Computed values

We ran DFT (PBEsol) on Ga3SbTe2 [P-3m1] and found that its frequency of the lowest Γ-point optical mode (negative values denote imaginary frequencies) is 59.12 cm^-1, its ρ_ph(300 K) in the ab plane is 16.93 μΩ-cm, its phonon-limited electrical resistivity ρ_c at 300 K is 15.73 μΩ-cm, its λ_e-ph is 0.663 and its electron mean free path at 300 K is 8.219 nm.

We ran SevenNet-l3i5 (machine-learned potential) on TaRuIrCu [Pmmm] (remark: doubtful: it relaxed to a cell whose proportions differ from the given one's by over 8%) and found that its frequency of the lowest Γ-point optical mode (negative values denote imaginary frequencies) is 80.44 cm^-1.

When unstrained CaSiO3 (amorphous) is measured, the refractive index is 1.628 (at 589 nm). When cubic monocalcium silicate perovskite [Pm-3m] (+4.5% equibiaxial strain in (110), other strain components zero) is calculated with DFT-LDA, the frequency of the lowest Γ-point optical mode (negative values denote imaginary frequencies) is 128.4 cm^-1, the ε_∞ (isotropic average) is 3.894 and the orientationally averaged refractive index in the long-wavelength limit is 1.973.

When RbAgMgCl4 [I4mm] (on the lattice of RbKMgCl4) is calculated with DFT (PBEsol), the frequency of the lowest Γ-point optical mode (negative values denote imaginary frequencies) is -76.30 cm^-1, the ε_∞ (isotropic average) is 3.103, the orientationally averaged refractive index in the long-wavelength limit is 1.762 and the birefringence Δn (n_e − n_o) is 0.048.

When CoAu2AgIn [P3m1] is calculated with PET-OMat-S (machine-learned potential), the frequency of the lowest Γ-point optical mode (negative values denote imaginary frequencies) is 56.87 cm^-1.

As measured, LiH (Fm-3m) has a refractive index of 1.9 (prism indices at 436-589 nm extrapolated to infinite wavelength). As measured, LiH (NaCl type, Fm-3m) has an electronic permittivity of 3.6 (infrared reflectivity oscillator fit). When lithium hydride [R3m] is calculated with DFT (r2SCAN), the frequency of the lowest Γ-point optical mode (negative values denote imaginary frequencies) is 206.7 cm^-1, the ε_∞ (isotropic average) is 3.735, the orientationally averaged refractive index in the long-wavelength limit is 1.933 and the birefringence Δn (n_e − n_o) is 0.021.

We ran PET-OMat-S (machine-learned potential) on Ta5Mo2 [R-3m] and found that its frequency of the lowest Γ-point optical mode (negative values denote imaginary frequencies) is 106.2 cm^-1.

When ZrRuCu2 [P4/mmm] is calculated with DFT (PBEsol), the frequency of the lowest Γ-point optical mode (negative values denote imaginary frequencies) is 146.9 cm^-1, the ρ_ph(300 K) in the ab plane is 12.01 μΩ-cm, the phonon-limited electrical resistivity ρ_c at 300 K is 17.16 μΩ-cm, the λ_e-ph is 0.096 and the electron mean free path at 300 K is 27.32 nm.

We ran PET-OMAD-S (machine-learned potential) on antiperovskite Sr3PbO [Pm-3m] (biaxially strained by -1% in the (110) plane) and found that its frequency of the lowest Γ-point optical mode (negative values denote imaginary frequencies) is 69.81 cm^-1.

We ran DFT (PBEsol) on Pt2Ni2GeSi [P4mm] and found that its frequency of the lowest Γ-point optical mode (negative values denote imaginary frequencies) is 86.58 cm^-1, its ρ_ph(300 K) in the ab plane is 9.893 μΩ-cm, its phonon-limited electrical resistivity ρ_c at 300 K is 12.85 μΩ-cm, its λ_e-ph is 0.110 and its electron mean free path at 300 K is 28.05 nm.

Experimentally, unstrained BaWO4 (tetragonal, I41/a) has a refractive index of 1.84 (at 1064 nm). We ran DFT (PBEsol) on scheelite-type barium tungsten oxide [I4_1/a] (-3% equibiaxial strain in (001), other strain components zero) and found that its frequency of the lowest Γ-point optical mode (negative values denote imaginary frequencies) is 50.89 cm^-1, its ε_∞ (isotropic average) is 3.707, its orientationally averaged refractive index in the long-wavelength limit is 1.925 and its birefringence Δn (n_e − n_o) is 0.011.

When Ti3NbGa2N2 [P3m1] is calculated with DFT (PBEsol), the frequency of the lowest Γ-point optical mode (negative values denote imaginary frequencies) is 93.97 cm^-1.

We ran r²SCAN+D3(BJ) on InGa2TeSe2 [P3m1] (biaxially strained by +3.6% in the (0001) plane) and found that its frequency of the lowest Γ-point optical mode (negative values denote imaginary frequencies) is 16.11 cm^-1.

We ran DFT (PBEsol) on Sr2AuBiO6 [C2/m] and found that its frequency of the lowest Γ-point optical mode (negative values denote imaginary frequencies) is 71.99 cm^-1, its ε_∞ (isotropic average) is 5.512 and its orientationally averaged refractive index in the long-wavelength limit is 2.348.

When K2RhO2F [P-3m1] is calculated with DFT (r2SCAN), the frequency of the lowest Γ-point optical mode (negative values denote imaginary frequencies) is 104.2 cm^-1.

When BaCaF4 [Cmc2_1] is calculated with PET-MAD-S 1.6 (machine-learned potential), the frequency of the lowest Γ-point optical mode (negative values denote imaginary frequencies) is 67.03 cm^-1.